[HSE06] Sr₂Cu₂Cl₇ (space group No. 12): theoretical Eg^dir = 1.13 eV
[HSE06] Bi2ScCrO6 (space group P21/c): theoretical Eg^dir = 3.77 eV, theoretical band gap including spin-orbit coupling = 2.96 eV
[HSE06] Y2ScIn3Se6 (space group C2/m): theoretical Eg^dir = 1.43 eV, theoretical band gap including spin-orbit coupling = 0.95 eV
[HSE06] CaGa2O4 (space group Fd-3m): theoretical Eg^dir = 4.59 eV, theoretical band gap including spin-orbit coupling = 4.55 eV
[HSE06] La₃NiGeS₇ (space group No. 1): theoretical Eg^dir = 2.28 eV
[r2SCAN+rVV10] SrSnS₂ (space group No. 8): theoretical Eg^dir = 0.62 eV, theoretical band gap including spin-orbit coupling = 0.63 eV
[r2SCAN+rVV10] TlMgCl3 (space group Pnma): theoretical Eg^dir = 3.69 eV, theoretical band gap including spin-orbit coupling = 2.93 eV
[HSE06] Mg₂SiO₄ (space group No. 164): theoretical Eg^dir = 6.67 eV, theoretical band gap including spin-orbit coupling = 6.67 eV [lab value: Mg2SiO4 (Pnma): optical gap 8.4 eV (optical absorption and reflectivity); Mg2SiO4 (forsterite, Pnma): band gap 8.7 eV (300 K, normal-incidence specular reflectance)]
[HSE06] AcBS₃ (space group No. 33): theoretical Eg^dir = 3.78 eV, theoretical band gap including spin-orbit coupling = 3.72 eV, theoretical lowest direct energy gap with spin–orbit effects = 3.76 eV
[HSE06] NaCdInCl₆ (space group No. 163): theoretical Eg^dir = 4.94 eV, theoretical band gap including spin-orbit coupling = 4.91 eV
[HSE06] Mg₂SnNb₂O₈ (space group No. 15): theoretical Eg^dir = 3.44 eV, theoretical band gap including spin-orbit coupling = 3.39 eV, theoretical lowest direct energy gap with spin–orbit effects = 3.43 eV
[HSE06] CoAs2O6 (space group P-31m): theoretical Eg^dir = 4.10 eV
[HSE06] C₁₅H₁₇BrN₂O₄ (space group No. 4): theoretical Eg^dir = 5.59 eV, theoretical band gap including spin-orbit coupling = 5.56 eV
[HSE06] CH₆GeI₃N₃ (space group No. 14): theoretical Eg^dir = 3.30 eV, theoretical band gap including spin-orbit coupling = 3.14 eV, theoretical lowest direct energy gap with spin–orbit effects = 3.18 eV
[HSE06] K₃Sr(PO₄)₂ (space group No. 12): theoretical Eg^dir = 1.93 eV
[HSE06] HgIn₂NpCl₆ (space group No. 146): theoretical Eg^dir = 2.12 eV